Within r2SCAN+rVV10, V₂B₃ (Cmcm, no. 63) is found to have a mean specific surface energy of the Wulff polyhedron of 3.28 J m⁻², an ECS flatness of 1.061, an elongation of the equilibrium crystal shape of 1.06, a Wadell sphericity of the Wulff polyhedron of 0.91 and a formation energy of a 5 nm nanoparticle of -0.639 eV atom⁻¹.

SrPd₂Al₉ (I4₁/amd, no. 141) was studied in r2SCAN, from the Fermi surface, where its average Drude plasma frequency equals 3.58 eV.

Within DD-r2SCANH, C₄S₂F₁₂ (P2₁/c, no. 14) is found to have a calculated E_g of 8.61 eV.

Within B3LYP, La₇Ag₈InO₁₆ (R3̄m, no. 166) is found to have a crystal density of 5.87 g/cc and a formation energy ΔE_cp relative to the most competing phases of 30 meV atom⁻¹.

Within r2SCAN+rVV10, orthorhombic Cu2GeSe3 (Imm2) is found to have a mean atomic volume of 21.3 A^3/atom. In experiments on Cu2GeSe3 (Cc), the volume is 21.48 Å³/atom (293 K, diffraction).

ZnBeTe₂ (P4̄m2, no. 115) (face: (0 0 1)) was studied in r2SCAN+rVV10, where its relative area of the {001} form in the equilibrium morphology equals 0.0 %.

The (010) surface plane of ScZr₂N₃ (Immm, no. 71) was studied in r2SCAN, where its r2SCAN molecular adsorption energy of H₂ equals -0.10 eV.

Within r2SCAN, of the electrons alone, at long wavelengths, Hf3ZrO8 (P-1) is found to have a n of 2.149 and a birefringence magnitude of 0.086.

Within r2SCAN, NiAs-type PtBi (P63/mmc) is found to have a modulus of rigidity of 32 GPa and a Young's modulus of elasticity of 89 GPa.

Within r2SCAN, Na₂Cu₂ThTe₄ (C2/m, no. 12) is found to have a mean atomic volume of 28.5 A^3/atom.

Within r2SCAN+rVV10, the (101̄1) surface plane of Al₂Hf₅N₃ (R3̄m, no. 166) is found to have an E_surf of 2.27 J m⁻².

Fe(C₂H₂N₉)₂·4H₂O (P2₁/c, no. 14) was studied in r2SCAN+rVV10 (remark: the magnetic order is undecided), where its net magnetic moment μ equals 0.00 μ_B/atom.